Computed values

Within evGW0, orthorhombic PtSiSb (space group No. 61) is found to have a calculated band gap of 0.38 eV.
Within hybrid DFT (HSE06), Y2CuSe (space group Cmcm) is found to have a calculated band gap of 0.00 eV.
Within hybrid DFT (HSE06), monoclinic Cu₂In₂SeS₃ (space group No. 5) is found to have a calculated band gap of 1.18 eV. In the lab, CuInSe0.5S1.5 (alloy, I-42d) shows a band gap of 1.33 eV (film, 295 K, optical transmission).
Within hybrid DFT (HSE06), cubic MgHf₃ (space group No. 221) is found to have a calculated band gap of 0.00 eV.